First-principles data

Compound & Symmetry & Case & Theory & Average volume per atom [Å3/atom] & measured \\
\hline
Pb2BiTaO6 & I4/m & - & LDA & 14 & - \\
rhombohedral ZnGeN$_{2}$ (zinc germanium nitride) & R3m & - & PBE & 12 & ZnGeN2 (Pna21): volume 11.40 Å³/atom (diffraction) \\
ordered InGa$_{0.5}$Al$_{0.5}$O$_3$ & R3 & (11$\bar{2}$0) in-plane biaxial strain of +1% & MACE-MPA-0 (machine-learned potential) & 11 & - \\
chalcopyrite ZnGeP2 & I-42d & - & PBEsol & 20 & volume 20.05 Å³/atom (diffraction) \\
monoclinic ordered Hf$_{0.5}$Ti$_{0.5}$O$_{2}$ & Pc & - & PBEsol & 11 & - \\
rhombohedral LuRbSe$_{2}$ & R$\bar{3}$m & uniaxial [0001] strain of +1.5% & SevenNet-0+D3(BJ) (machine-learned potential) & 29 & unstrained LuRbSe2 (R-3m): volume 29.06 Å³/atom (153 K, diffraction) \\
Ruddlesden-Popper O$_{4}$Sr$_{2}$Zr & - & - & rigid-ion Morse (force field) & 16 & - \\
CoAuGe2 & Pmn21 & - & PET-OMat-S (machine-learned potential) & 16 & - \\